{"compound": "ZnS", "space_group": "P63mc", "method": "Stillinger-Weber (force field)", "volume per atom [A^3/atom]": 19.8, "expt.": "volume = 19.78 Å³/atom (16-layer polytype, diffraction)"}
{"compound": "RuPtGeSi", "space_group": "P2₁, monoclinic", "system": "+1.5% (010) biaxial strain", "method": "DFT-PBE", "volume per atom [A^3/atom]": 14.6}
{"compound": "TiNbC2", "space_group": "R-3m", "method": "DFT-PBE", "volume per atom [A^3/atom]": 10.7}
{"compound": "Al₃P₂As", "space_group": "Imm2, orthorhombic", "method": "r²SCAN+D3(BJ)", "volume per atom [A^3/atom]": 21.1}
{"compound": "TaWMo2P4", "space_group": "Cm", "system": "-1% biaxial strain in the (100) plane", "method": "DFT-PBE", "volume per atom [A^3/atom]": 14.7}
{"compound": "MoPt", "space_group": "P4/mmm, tetragonal", "method": "PET-OMAD-S (machine-learned potential)", "volume per atom [A^3/atom]": 14.9}
{"compound": "LiInO₂ (lithium indate)", "space_group": "P4/nmm, tetragonal", "system": "-0.75% (001) biaxial strain", "method": "PBE+D3(BJ)", "volume per atom [A^3/atom]": 11.4}
{"compound": "Ba₃LaTa₃O₁₂", "space_group": "R3m, rhombohedral", "method": "SevenNet-0 (machine-learned potential)", "volume per atom [A^3/atom]": 14.4}
{"compound": "GaAlO3", "space_group": "R32", "system": "R32 order with 71% unlike pairs", "method": "MACE-MPA-0+D3(BJ) (machine-learned potential)", "volume per atom [A^3/atom]": 9.2}
{"compound": "Zn2SSe", "space_group": "Ima2", "method": "MACE-MPA-0 (machine-learned potential)", "volume per atom [A^3/atom]": 21.9}
{"compound": "Cd₃S₂Te", "space_group": "C2/m, monoclinic", "method": "DFT-PBEsol", "volume per atom [A^3/atom]": 22.3}
{"compound": "Cu₃VO₄ (copper(I) orthovanadate)", "space_group": "I4̄2m, tetragonal", "system": "under uniaxial strain of +2% in the [100] direction", "method": "MACE-MPA-0 (machine-learned potential)", "volume per atom [A^3/atom]": 12.2}